Simulation summary

RbNaAsH (space group P3m1) by DFT (PBEsol) => lowest Γ-point phonon frequency excluding acoustic modes (imaginary reported as negative) 62.36 cm⁻¹
AlVO4 (aluminium orthovanadate) (space group F-43m), biaxial ε∥ = -2%, (001) plane by r2SCAN-L => average volume per atom 21 A^3/atom
Ba2Ag2IBr5 (space group Cm) by HSE06 hybrid DFT => calculated Eg 3.8 eV
TaNbRu2 (space group P4/mmm) by WC => electronic DOS in a window of about ±0.2 eV centered on the Fermi energy 0.845 states/eV per atom, average band velocity magnitude at EF 4.136 10⁵ m/s
YAl2GaN4 (space group Pm) by HSE06 hybrid DFT (remark: without LO-TO splitting) => ω_max(Γ) 762 cm⁻¹
SrPbHf2O6 (space group Imm2) by HLE17 => orientationally averaged effective hole mass (harmonic average) 2.256 m0
2H-niobium(IV) sulfide, biaxial ε∥ = +2.4%, (0001) plane by rev-vdW-DF2 (remark: without LO-TO splitting) => ω_max(Γ) 374 cm⁻¹; vs experimental value: unstrained NbS2 (3-layer polytype, R3m): highest zone-centre phonon = 450 cm⁻¹ (Raman spectroscopy)
FeNiSb (space group P-62m) by DFT (PBEsol) (remark: not the ground state) => bulk modulus B0 141 GPa
V2Co (space group I4/mcm) by PET-OMat-S (machine-learned potential) => single-crystal elastic constant C44 70.96 GPa, polycrystalline Poisson's ratio ν (Hill average) 0.353, longitudinal sound velocity vl (polycrystalline) 6.438 km/s, transverse elastic wave velocity in the polycrystal 3.065 km/s, ΘD (elastic) 440.2 K
Ru2CuPtO8 (space group Immm) by PET-OMat-S (machine-learned potential) => average volume per atom 11 A^3/atom
WMoS4 (space group P-6m2), biaxial ε∥ = +4.5%, (0001) plane by PBEsol+DMFT => maximum long-time d-shell magnetic moment in the paramagnetic phase 0.000 Bohr magnetons, largest instantaneous d-shell moment m_inst 1.744 Bohr magnetons
MnPtS4 (space group P-1) by PBEsol+SOC => magnetization M 0.0 Bohr magnetons per atom
hcp Ru (space group P63/mmc), +3% uniaxial strain along [11-20] by DFT (PBEsol) => lowest Γ-point phonon frequency excluding acoustic modes (imaginary reported as negative) 195.7 cm⁻¹
TiSi3C4 (space group P3m1) by PET-MAD-S 1.6 (machine-learned potential) => modulus of rigidity (Hill average) 131.2 GPa, Hill-averaged Young's modulus 321.8 GPa, single-crystal elastic constant C11 422.9 GPa, single-crystal elastic constant C12 106.3 GPa, single-crystal elastic constant C13 62.27 GPa, single-crystal elastic constant C33 454.6 GPa
SiSbTe3 (space group R-3) by MACE-MPA-0+D3(BJ) (machine-learned potential) => average volume per atom 31 A^3/atom
CuHg2AlSe4 (space group I-4) by r2SCAN meta-GGA => lowest Γ-point phonon frequency excluding acoustic modes (imaginary reported as negative) 29.27 cm⁻¹, κph(300 K) perpendicular to the c axis 0.919 W/mK
CsCl-type CoGa, uniaxial ε_[001] = +2%, ε⊥ = 0 by DFT (PBEsol) (remark: without LO-TO splitting) => ω_max(Γ) 235 cm⁻¹
Cu2TiBr6 (space group R-3) by DFT (PBEsol) (remark: doubtful: it includes the strain energy of another functional's geometry) => formation energy per atom -0.9 eV atom⁻¹
TiPtPdZn (space group I-4m2) by revTPSS (remark: doubtful: it includes the strain energy of another functional's geometry) => formation energy per atom -0.8 eV atom⁻¹
NaLiNb2S4 (space group P-3m1) by DFT (PBEsol) => formation energy per atom -1.4 eV atom⁻¹
CePdSb (space group P63/mmc) by r2SCAN meta-GGA => magnetization M 0.3 Bohr magnetons per atom; vs experimental value: CePdSb (phase not stated): saturation moment per atom = 0.4 μB
Ti4AlSiC2 (space group P-6m2) by MACE-MPA-0 (machine-learned potential) => single-crystal elastic constant C44 104.9 GPa, polycrystalline Poisson's ratio ν (Hill average) 0.235, longitudinal sound velocity vl (polycrystalline) 8.171 km/s, transverse elastic wave velocity in the polycrystal 4.807 km/s, ΘD (elastic) 667.8 K
Cd4SnSe5 (space group I4/mmm) by PET-OMat-S (machine-learned potential) => single-crystal elastic constant C44 23.22 GPa, polycrystalline Poisson's ratio ν (Hill average) 0.288, longitudinal sound velocity vl (polycrystalline) 3.732 km/s, transverse elastic wave velocity in the polycrystal 2.035 km/s, ΘD (elastic) 232.7 K
Na2TlPS4 (space group I-42m) by r2SCAN meta-GGA => formation energy per atom -0.9 eV atom⁻¹
Sr2IrPtIn4 (space group Amm2) by DFT (PBEsol) => average volume per atom 24 A^3/atom
V2In (space group I4/mmm) by r2SCAN meta-GGA => phonon resistivity ρph perpendicular to c at room temperature 11.75 micro-ohm cm, c-axis resistivity due to electron-phonon scattering at room temperature 77.55 micro-ohm cm, electron-phonon mass enhancement parameter λ 0.270, electronic mean free path ℓ at room temperature 7.525 nm
Ni2Ag3 (space group R-3m) by SevenNet-l3i5 (machine-learned potential) => average volume per atom 15 A^3/atom
Sn2MoS3Te3 (space group P3m1) by r2SCAN+rVV10 => crystal density 5.865 g/cc, mean NN distance 2.681 Å, lattice parameter a 3.727 Å, unit-cell edge length c 19.11 Å, avg. NN distance at the Mo site (3 neighbors) 2.448 Å
NaZnAs (space group P-6m2) by HISS => calculated Eg 1.2 eV
MoPt3Al2 (space group P4/mmm) by r2SCAN meta-GGA => crystal density 13.96 g/cc, mean NN distance 2.666 Å, lattice parameter a 2.791 Å, unit-cell edge length c 11.22 Å, d_avg (Pt site to first-shell neighbours) 2.826 Å
BaYTe2F (space group P4/mmm) by r2SCAN meta-GGA (remark: without LO-TO splitting) => ω_max(Γ) 383 cm⁻¹
D019 Fe3Ga, biaxial ε∥ = +0.8%, (10-10) plane by DFT (PBEsol) (remark: without LO-TO splitting) => ω_max(Γ) 303 cm⁻¹